How well do first-principles methods describe Heusler ZrNi2Ga (Fm-3m)?

### Debye temperature
| source | value | notes |
|---|---|---|
| expt. | 300 K | Heusler, calorimetric, low-temperature specific heat |
| PET-OMAD-S (machine-learned potential) | 246 K | calculated |

### Volume
| source | value | notes |
|---|---|---|
| expt. | 14.21 Å³/atom | diffraction |
| PET-OMat-S (machine-learned potential) | 14.22 Å³/atom | calculated |
| BEEF-vdW | 14.44 Å³/atom | calculated |
| HSE06 | 13.95 Å³/atom | calculated |
| LDA | 13.32 Å³/atom | calculated |
| rev-vdW-DF2 | 14.03 Å³/atom | calculated |
| r2SCAN+SOC | 13.93 Å³/atom | calculated |
| r2SCAN+rVV10 | 13.79 Å³/atom | calculated |
| SCAN | 13.76 Å³/atom | calculated |
| PET-MAD-S 1.6 (machine-learned potential) | 13.93 Å³/atom | calculated |
| MS-PBEl | 13.96 Å³/atom | calculated |
| PBEsol | 13.72 Å³/atom | calculated |
| PBE | 14.31 Å³/atom | calculated |
| HISS+SOC | 13.81 Å³/atom | calculated |
| r2SCAN | 13.93 Å³/atom | calculated |

### Superconducting temperature
| source | value | notes |
|---|---|---|
| expt. | 2.8 K | L2_1 Heusler, polycrystal, magnetic onset at 2.5 mT, SQUID magnetometry |
| r2SCAN, by McMillan's formula | 7.5 K | calculated |
| isotropic Eliashberg theory in r2SCAN | 9.1 K | calculated |
| r2SCAN | 9.1 K | calculated |
| anisotropic Eliashberg theory in r2SCAN | 9.4 K | calculated |
| r2SCAN, by Allen and Dynes formula | 8.8 K | calculated |

### Electron-phonon coupling
| source | value | notes |
|---|---|---|
| expt. | 0.551 | polycrystal, by McMillan's formula, inverted McMillan formula from Tc and the Debye temperature |
| r2SCAN | 1.78 | calculated |
| linear response in r2SCAN | 1.78 | calculated |

### Lattice constant a
| source | value | notes |
|---|---|---|
| expt. | 6.098 Å | cubic L2_1 Heusler, powder X-ray diffraction |
| expt. | 6.103 Å | diffraction |
| r2SCAN | 6.063 Å | calculated |
| PBEsol | 6.033 Å | calculated |

### Band gap
| source | value | notes |
|---|---|---|
| expt. | 0 eV | a metal, no gap |
| MS-PBEl | 0.00 eV | calculated |
| AM05 | 0.00 eV | calculated |
| PBEsol | 0.00 eV | calculated |
| rev-vdW-DF2 | 0.00 eV | calculated |
| PBE | 0.00 eV | calculated |
| HSE06 | 0.00 eV | calculated |
| HISS+SOC | 0.00 eV | calculated |
| LDA (VWN) | 0.00 eV | calculated |
| MGGAC | 0.00 eV | calculated |
| r2SCAN+SOC | 0.00 eV | calculated |
| BEEF-vdW | 0.00 eV | calculated |
| LDA | 0.00 eV | calculated |
| r2SCAN | 0.00 eV | calculated |
| SCAN | 0.00 eV | calculated |